DFT results

B1 MgTe / PET-OMAD-S (machine-learned potential) / polycrystalline longitudinal sound velocity 4.372 km s⁻¹ / v_t (polycrystal) 2.509 km s⁻¹ / elastic Debye temperature θ_D 281.0 K
Ir2NbO8Ru (Imm2, orthorhombic) / SevenNet-l3i5 (machine-learned potential) / lowest optical-branch frequency at the BZ center (negative for an imaginary mode) 85.03 cm-1
HgSe2Te4Zn5 (P3m1, trigonal) / PET-MAD-S 1.6 (machine-learned potential) / K_0 48 GPa
GeSi3 (P3m1, trigonal) / SevenNet-0 (machine-learned potential) / lowest optical-branch frequency at the BZ center (negative for an imaginary mode) 114.8 cm-1
TiZr2TaSi4 (Pmm2) / PBE / enthalpy of formation -0.5 eV/atom
Ba3O8SrZr2 (Amm2, orthorhombic), +3% strain along the [001] axis, no transverse cell relaxation / PBEsol (remark: doubtful) / electron band mass 0.53 m_e
Ca3Ga (Fm-3m), on the lattice of Sr3Ga / PBEsol / electronic DOS in a window of about ±0.2 eV centered on the Fermi energy 0.771 states/eV per atom / mean Fermi velocity ⟨v_F⟩ 4.318 10⁵ m/s
RuO4 (C2/c), at 4 GPa / vdW-DF-C09 / theoretical minimum vertical band gap 2.034 eV
Zr3CN (R3c), +2% biaxial strain in the (0001) plane / PBEsol / volume 15 Å^3/atom
Mg3Sb2 (Pn-3m) / PBEsol / enthalpy of formation -0.2 eV/atom; vs measured: Mg3Sb2 (α, P-3m1): formation enthalpy -71.74 kcal/mol (298 K)
alpha-GeTe (R3m) / PBE0 / theoretical minimum vertical band gap 1.351 eV
GeSi (P-6m2, hexagonal), (10-10)-plane biaxial strain: -1% / MACE-MPA-0 (machine-learned potential) / lowest optical-branch frequency at the BZ center (negative for an imaginary mode) 92.03 cm-1
TaWCo6 (P4/mmm) / PBEsol / enthalpy of formation -0.2 eV/atom
Nb3Ru4Ti (Cmmm, orthorhombic) / PBEsol / electronic DOS in a window of about ±0.2 eV centered on the Fermi energy 1.040 states/eV per atom
Sr3Tc2O8 (R-3m) / PET-OMat-S (machine-learned potential) (remark: without LO-TO splitting) / highest optical phonon frequency at Γ 812 cm-1
Au8O3S (P-42m) / PW91 / m_h* (harmonic average over directions) 0.269 m_e
Nb5CN4 (R-3m), at 20 GPa / r²SCAN / volume 10 Å^3/atom
CdIn2Se2Te2 (Aem2) / MACE-MPA-0 (machine-learned potential) / Hill shear modulus 12.77 GPa / Hill Young's modulus E_H 32.72 GPa / highest zone-center phonon frequency of the computed cell 192.8 cm-1 / energy relative to the C2 ordering 9.309 meV/atom / VRH Poisson's ratio 0.281 / polycrystalline longitudinal sound velocity 2.820 km s⁻¹
F5Mn2O (Pc, monoclinic) / r²SCAN / theoretical lowest unoccupied minus highest occupied band energy on the Brillouin-zone sampling grid (can exceed the band gap, 0 if smaller than 0.1 eV) 0.00 eV
In2O3 (Fdd2, orthorhombic) / PBE (remark: doubtful: it includes the strain energy of another functional's geometry) / enthalpy of formation -1.4 eV/atom; vs measured: In2O3 (C-M2O3 type, Ia-3): formation enthalpy -926 kJ/mol (298 K)
witherite (BaCO3) (Pnma, orthorhombic) / rSCAN / theoretical bandgap 4.9 eV
AlGaInP3 (Cm, monoclinic), uniaxial [010] strain of -3% / PBE / volume 22 Å^3/atom
L12 MnPt3 / r2SCAN+rVV10 / volume 15 Å^3/atom; vs measured: volume 14.80 Å³/atom (diffraction)
CoInNi (P3m1, trigonal) / rSCAN / net magnetization 0.6 μB/atom